Calculated properties

| Formula | Space group | System | Theory | Remark | Result | measured |
|---|---|---|---|---|---|---|
| MgScZr2 | Pmm2, orthorhombic | (110) surface, 7.7 Å film | DFT-LDA | - | work function 4.10 eV | - |
| CeIr2Ge2 | P4/nmm, tetragonal | - | SevenNet-l3i5 (machine-learned potential) | - | V/N 18.5 A^3/atom | volume = 18.14 Å³/atom (diffraction) |
| NbS2F2 | P-1 | sheet, 1 layer | HISS | - | electron affinity (EA) 3.23 eV | - |
| TaMo15 | Pm-3m, cubic | neutral Mo monovacancy (site 3 of 4), 32-atom cell | DFT (PBEsol) | - | DOS within ~0.4 eV of E_F 0.619 states/eV per atom | - |
| Mg3SSe2 | Immm | (100) surface, 5.7 Å film | hybrid DFT (HSE06) | - | computed electronic band gap 1.19 eV | - |
| WAg | Cmme, orthorhombic | - | SevenNet-0 (machine-learned potential) | doubtful: it relaxed to a cell whose proportions differ from the given one's by over 8% | formation energy per atom 0.36 eV per atom | - |
| La3Ir2PtSn3 | P-62m, hexagonal | (10-10) surface, 6.5 Å film | DFT (r2SCAN) | - | DOS within ~0.2 eV of E_F 0.578 states/eV per atom | - |
| Bi2Te3-type In2Te3 | - | Te-site I (6-fold site), 1 in 21 | DFT (r2SCAN) | doubtful: it includes the strain energy of another functional's geometry | substitution energy -1.21 eV | - |
| K2PdZn2Cl8 | C2/m, monoclinic | - | DFT (PBEsol) | - | V/N 28.2 A^3/atom | - |
| CdSn2I6 | C2/m, monoclinic | 2D slab, 1 layer | DFT-LDA | - | electron affinity (EA) 4.13 eV | - |
| FeSi2 | Cmce, orthorhombic | Si-site Pb (site 1 of 2), 1 in 16 | DFT (r2SCAN) | - | computed maximum gap around the Fermi energy 0.625 eV; computed E_LUMO − E_HOMO 0.625 eV | undoped FeSi2 (β, Cmce): band gap = 0.89 eV (direct, optical absorption) |
| Cs2PoAt6 | Fm-3m, cubic | (111) surface, 6.9 Å film | PET-MAD-S 1.6 (machine-learned potential) | - | surface energy σ 0.08 J m⁻² | - |